Task: estimate the HSE06 result for BeCa₂N₂ (I4/mmm).
Answer: mean atomic volume 14.4 Å3/atom

Task: estimate the N12 result for Cu₂MgSe₃SiTe (Cm).
Answer: mean atomic volume 22.9 Å3/atom

Task: estimate the PBEsol result for L21 GaHfNi₂.
Answer: mean atomic volume 13.5 Å3/atom
As measured, it has a volume of 13.81 Å³/atom (diffraction).

Task: estimate the r2SCAN result for AsAuO₄ (C2/c).
Answer: mean atomic volume 15.3 Å3/atom

Task: estimate the HSE12s result for AgCd₂Fe (P4/mmm) ((001) in-plane biaxial strain of +2%) (remark: doubtful).
Answer: mean atomic volume 19.0 Å3/atom

Task: estimate the PBEsol+D3 result for CaOSeZn (P6₃mc).
Answer: mean atomic volume 18.1 Å3/atom

Q: What does r2SCAN give for Cu₅Sr (F-43m)?
A: The mean atomic volume is 15.3 Å3/atom.
Experimentally, Cu5Sr (P6/mmm) has a volume of 16.21 Å³/atom (diffraction).

Q: What does PBEsol give for Ge3Si (R-3m)?
A: The mean atomic volume is 22.0 Å3/atom.

Task: estimate the HSE06+D3(BJ) result for Se₂SnTe₂Ti (P3m1).
Answer: mean atomic volume 25.1 Å3/atom

Q: What does TM give for Pb₂SSe₂Sn (P-3m1)?
A: The mean atomic volume is 27.1 Å3/atom.

Task: estimate the PBEsol result for HgS₄Sn₃ (Cmmm).
Answer: mean atomic volume 22.7 Å3/atom

Q: What does LDA give for CoNb₂ (I4/mmm)?
A: The mean atomic volume is 14.9 Å3/atom.